BEEF-vdW run on SSn3Te2 (Cm, no. 8) finished: calculated smallest direct gap = 0.445 eV
HSE06 run on Ga2Na2OSe3 (C2, no. 5), +1% strain along [010], no Poisson relaxation finished: calculated smallest direct gap = 2.982 eV
r2SCAN+D3(BJ)-ATM run on Mg3Zn2S5 (magnesium zinc sulfide) (R3m, no. 160), with the lattice vectors of Cd3Zn2S5 finished: calculated smallest direct gap = 2.749 eV
optB88-vdW run on BaCa2SeO6 (R-3), +2% biaxial strain in the (0001) plane finished: calculated smallest direct gap = 1.803 eV
HSE12 run on CIN (R3m), at 2 GPa finished: calculated smallest direct gap = 5.987 eV
DD-RSH-CAM run on AlGeNaO4 (I-4, no. 82), with the lattice vectors of NaGaGeO4 finished: calculated smallest direct gap = 8.984 eV
HSE06 run on Y2O3 (Pbcn), at 20 GPa finished: calculated smallest direct gap = 6.133 eV; vs measured: Y2O3 (bixbyite, Ia-3) at ambient pressure: band gap = 5.5 eV
HSE06 run on Al2Ga5P3Sb4 (R3m, no. 160), at p = 1.5 GPa finished: calculated smallest direct gap = 0.191 eV
HSE06 run on wolframite-type MgO4W, ε_biax = -1% in the (001) plane finished: calculated smallest direct gap = 5.062 eV, strain energy E_s = 1.868 meV per atom, average in-plane stress (tensile positive) = -2.764 GPa; vs measured: unstrained MgO4W (wolframite, monoclinic, P2/c): band gap = 4.06 eV
r2SCAN run on O8Pb3Si (Cmmm, no. 65), with the lattice vectors of Sn3SiO8 finished: calculated smallest direct gap = 0.584 eV
HSE06 run on PdS3Si (C2/m, no. 12), -2.25% uniaxial deformation along [010] finished: calculated smallest direct gap = 2.550 eV
r2SCAN+rVV10 run on BN (P-6m2, no. 187), -1.5% uniaxial deformation along [1-100] finished: calculated smallest direct gap = 5.088 eV; vs measured: BN (hexagonal (layered), P63/mmc): smallest direct gap = 6.42 eV (film, 300 K, photocurrent excitation spectroscopy)
HSE06 run on LiBaBi (P63/mmc), on the lattice of LiBaSb finished: calculated smallest direct gap = 1.151 eV
r2SCANh run on β-N4Si3 finished: calculated smallest direct gap = 6.000 eV; vs measured: N4Si3 (c (cubic), Fd-3m): band gap = 4.8 eV
B1WC run on B2GeO6Zn (R-3, no. 148) finished: calculated smallest direct gap = 5.881 eV
r2SCAN run on SnSi5 (tin silicide) (Imm2, no. 44) finished: calculated smallest direct gap = 0.781 eV
LC-ωPBE run on KAlSe2 (potassium aluminum selenide) (R-3m, no. 166) finished: calculated smallest direct gap = 7.903 eV
LDA run on Cs2AcLaTeS3 (Pm) finished: calculated smallest direct gap = 1.817 eV
r2SCAN run on H2HfS (R3m, no. 160) finished: calculated smallest direct gap = 0.821 eV
LMBJ run on CoPS4 (C2/m, no. 12) finished: calculated smallest direct gap = 1.555 eV
DSH run on MgZnO2 (magnesium zinc oxide) (Cmmm, no. 65), at p = 1.5 GPa finished: calculated smallest direct gap = 5.324 eV; vs measured: MgZnO2 (alloy, P63mc): band gap = 4.5 eV (film)
r2SCAN+SOC run on AsBSi2 (I-42d, no. 122), ε_biax = +0.5% in the (100) plane finished: calculated smallest direct gap = 0.233 eV
r2SCAN run on cubic ZrO2 (Fm-3m) finished: calculated smallest direct gap = 4.289 eV; vs measured: ZrO2 (monoclinic, P21/c): smallest direct gap = 5.3 eV (electron energy loss spectroscopy)
HSE06 run on Cl4Cs2F2Se (I4/mmm, no. 139), +2.25% uniaxial deformation along [110] finished: calculated smallest direct gap = 3.804 eV